Calculated properties

- CrMoN<sub>2</sub> [Pmm2, no. 25]: PBE a 2.731 Å, length of lattice vector b 2.794 Å, c-axis lattice parameter 4.811 Å, density 7.961 g cm⁻³, average nearest-neighbor distance 2.097 Å, min. Cr–1NN distance 2.086 Å
- Ge<sub>7</sub>Si<sub>2</sub>Sn [R3m, no. 160]: PBE a 4.090 Å, c-axis lattice parameter 50.25 Å, density 4.677 g cm⁻³, average nearest-neighbor distance 2.485 Å, min. Si–1NN distance 2.433 Å, first-shell Si bond distance (max.) 2.628 Å
- CaF<sub>4</sub>Sr [P4/mmm, no. 123]: PBEsol a 3.950 Å, c-axis lattice parameter 5.624 Å, density 3.855 g cm⁻³, average nearest-neighbor distance 2.399 Å
- CrO<sub>6</sub>ReSr<sub>2</sub> [Fm-3m, no. 225]: PBE+U a 7.925 Å; vs experiment: a = 7.815 Å (powder, X-ray diffraction)